- SrPtO3 (Imma): HSE06 (remark: without LO-TO splitting) highest optical phonon frequency at Γ 706 cm^-1
- ordered Sr0.5Ca0.5Sb2 (P-1), +1% biaxial strain in (001), no Poisson relaxation: PET-OMat-S (machine-learned potential) (remark: without LO-TO splitting) highest optical phonon frequency at Γ 151 cm^-1
- LiI (lithium iodide) (P-3m1), under uniaxial strain of +1% in the [1-100] direction: HSE06+D3 (remark: without LO-TO splitting) highest optical phonon frequency at Γ 289 cm^-1; vs measured: LiI (Fm-3m): highest zone-centre phonon 144 cm⁻¹ (film, far-infrared transmission)
- YPt2Cu (P4/mmm): PET-OMat-S (machine-learned potential) (remark: without LO-TO splitting) highest optical phonon frequency at Γ 200 cm^-1
- hexagonal gadolinium(III) oxide, +1.12% shear, axes [1-100] and [0001]: GGA-PBEsol (remark: without LO-TO splitting) highest optical phonon frequency at Γ 473 cm^-1; vs measured: unstrained Gd2O3 (Ia-3): highest zone-centre phonon 569 cm⁻¹ (powder, Raman)
- CaAl2La (Fm-3m): r²SCAN (remark: without LO-TO splitting) highest optical phonon frequency at Γ 221 cm^-1
- In2Ag2SnSb (P4mm): GGA-PBEsol (remark: without LO-TO splitting) highest optical phonon frequency at Γ 128 cm^-1
- Ti4Fe (I4/m), pressure: 12 GPa: PET-OMat-S (machine-learned potential) (remark: without LO-TO splitting) highest optical phonon frequency at Γ 312 cm^-1
- KRbHgTe (F-43m): GGA-PBEsol (remark: without LO-TO splitting) highest optical phonon frequency at Γ 102 cm^-1
- CsInSe (Cmcm): HSE06 (remark: without LO-TO splitting) highest optical phonon frequency at Γ 176 cm^-1
- Au4SnSiS6 (Cm): GGA-PBEsol (remark: without LO-TO splitting) highest optical phonon frequency at Γ 515 cm^-1
- MoPt2Ni (P4/mmm): HSE06 (remark: without LO-TO splitting) highest optical phonon frequency at Γ 221 cm^-1
- AlB2-type scandium diboride, under uniaxial strain of +3% in the [0001] direction: HSE06 (remark: without LO-TO splitting) highest optical phonon frequency at Γ 823 cm^-1
- ordered Ge0.75Si0.25 (R3m): r²SCAN (remark: without LO-TO splitting) highest optical phonon frequency at Γ 400 cm^-1
- TiRh2Ge2 (I4/mmm), +3% biaxial strain parallel to (001): GGA-PBEsol (remark: without LO-TO splitting) highest optical phonon frequency at Γ 338 cm^-1
- Ti4ZnInN2 (P-6m2), -2% uniaxial strain along [1-100]: HSE06 (remark: without LO-TO splitting) highest optical phonon frequency at Γ 633 cm^-1
- CaCo3ZnAl (P2/m): PET-OMat-S (machine-learned potential) (remark: without LO-TO splitting) highest optical phonon frequency at Γ 356 cm^-1
- 10H-zinc(II) sulfide: GGA-PBEsol (remark: without LO-TO splitting) highest optical phonon frequency at Γ 339 cm^-1; vs measured: ZnS (F-43m): highest zone-centre phonon 277 cm⁻¹ (Raman scattering at room temperature)
- SiO2 (P6322), +2.4% uniaxial strain along [0001]: B1WC (remark: without LO-TO splitting) highest optical phonon frequency at Γ 1219 cm^-1; vs measured: unstrained SiO2 (rutile (stishovite), P42/mnm): highest zone-centre phonon 967 cm⁻¹ (Raman scattering)
- TiTaMnNi (F-43m), -0.5% biaxial strain parallel to (001): GGA-PBEsol (remark: without LO-TO splitting) highest optical phonon frequency at Γ 262 cm^-1
- IrCu (R-3m): MACE-MPA-0 (machine-learned potential) (remark: without LO-TO splitting) highest optical phonon frequency at Γ 217 cm^-1
- Cd4Zn3S6Se (R3m), -1% biaxial strain parallel to (0001): GGA-PBEsol (remark: without LO-TO splitting) highest optical phonon frequency at Γ 335 cm^-1
- FrAlS2 (C2/c): r²SCAN (remark: without LO-TO splitting) highest optical phonon frequency at Γ 523 cm^-1
- Cd5S4Se (Cm): GGA-PBEsol (remark: without LO-TO splitting) highest optical phonon frequency at Γ 291 cm^-1